Simulation summary

| crystal | symmetry | theory | remark | result | experiment |
|---|---|---|---|---|---|
| lanthanum tantalate | I4_1/a | PBEsol | without LO-TO splitting | highest Γ-point phonon frequency 808 cm-1 | LaTaO4 (P21/c): highest zone-centre phonon = 832 cm⁻¹ (polycrystal, 97.5% dense, infrared reflectivity fit) |
| InB2P2Sb | P3m1 | PBEsol | - | B0 91 GPa | - |